Formula; Symmetry; Case; Method; Remark; Result; measured
trigonal MgY2S3; P-3m1; -; HSE12s; doubtful; density of states within about 0.4 eV of the Fermi level 0.217 states/eV per atom; -
tetragonal HfMoSi4; P4/mmm; -; r²SCAN; -; volume 14.6 Å³/atom; -
M'-yttrium orthotantalate; P2/c; sodium replacing tantalum, 25% Na substitution; HSE; -; "lattice constant a 5.041 Å; lattice constant b 5.564 Å; lattice constant c 5.441 Å; mean distance from the doped site to its 6 nearest neighbours 2.252 Å; change in volume per atom 3.250 %"; -
tetragonal nickel monoxide (NiO); P42/mmc; -; r²SCAN; -; computed band gap 0.00 eV; NiO (Fm-3m): optical gap 3.8 eV (at an unstated temperature, by optical reflectance)